DFT results

According to DFT-r2SCAN, a neutral Pt vacancy (next to 5 S and 1 Te) in a sheet of Pt3TeS5 (27-atom cell) has a computed largest energy gap near the Fermi level of 0.629 eV and a computed HOMO-LUMO gap of 0.629 eV. In experiments on Mo1 S2 Se2 W1 (alloy, P63/mmc), the optical gap is 1.74 eV (nanostructure, UV-Vis absorbance). At the HSE06+D3(BJ) level, Mo1 S2 Se2 W1 [No. 156] shows a computed largest energy gap near the Fermi level of 1.135 eV and a computed HOMO-LUMO gap of 1.135 eV. At the rev-vdW-DF2 level, the neutral K vacancy in Hf1 K1 O3 [No. 12] (40-atom cell) shows a computed largest energy gap near the Fermi level of 3.496 eV and a computed HOMO-LUMO gap of 0.000 eV. At the DSH level, a neutral Cu interstitial in K2CoV2O7 [P-421m] (24-atom cell) (remark: doubtful) shows a computed largest energy gap near the Fermi level of 3.498 eV. As measured, undoped Se1 Zn1 (F-43m) has a band gap of 2.6 eV (0 K). According to DD-r2SCANH, the neutral Zn vacancy (site 2 of 4) in Se1 Zn1 [No. 160] (32-atom cell) (remark: doubtful: the moment doesn't fit the electron count, so bands are partly filled on this k-mesh) has a computed largest energy gap near the Fermi level of 2.034 eV, a computed HOMO-LUMO gap of 0.000 eV, a total spin moment per cell of 0.750 μ_B and a largest local spin magnetic moment μ_spin of 0.246 μ_B. When Ba2 Bi1 O6 Ta1 (R-3) is measured, the band gap is 3.2 eV (film, 40 nm, optical absorption). According to DFT-r2SCAN, substitutional Rb on the Ba site in Ba2 Bi1 O6 Ta1 [No. 148] (1 in 6) (remark: doubtful: the moment doesn't fit the electron count, so bands are partly filled on this k-mesh) has a computed largest energy gap near the Fermi level of 2.772 eV and a computed HOMO-LUMO gap of 0.000 eV. According to DFT (LDA), substitutional P on the S site (next to 1 Mg and 3 Zn) in Mg1 S2 Te2 Zn3 [No. 6] (1 in 8) has a computed largest energy gap near the Fermi level of 0.562 eV and a computed HOMO-LUMO gap of 0.000 eV. At the DFT-HSE06 level, Fr1 H2 Na1 [No. 129] shows a computed largest energy gap near the Fermi level of 3.475 eV and a computed HOMO-LUMO gap of 3.475 eV. At the rVV10 level, substitutional Sb on the Se site (site 1 of 3) in Mo1 Se3 Te1 W1 [No. 164] (1 in 24) shows a computed largest energy gap near the Fermi level of 0.332 eV and a computed HOMO-LUMO gap of 0.000 eV. At the PBEsol+D3(BJ) level, substitutional Hg on the Ga site in Ag2 B1 Ga1 Se4 [No. 82] (1 in 4) shows a computed largest energy gap near the Fermi level of 0.662 eV and a computed HOMO-LUMO gap of 0.000 eV. At the PBEsol+U level, calcite-type FeBO₃ shows a computed largest energy gap near the Fermi level of 2.167 eV and a computed HOMO-LUMO gap of 2.167 eV. In the lab, Cs2NaBiCl6 (Fm-3m) shows an optical gap of 3.42 eV (UV-vis absorption). According to r2SCAN+D4, double perovskite Cs₂NaBiCl₆ has a computed largest energy gap near the Fermi level of 4.194 eV and a computed HOMO-LUMO gap of 4.194 eV.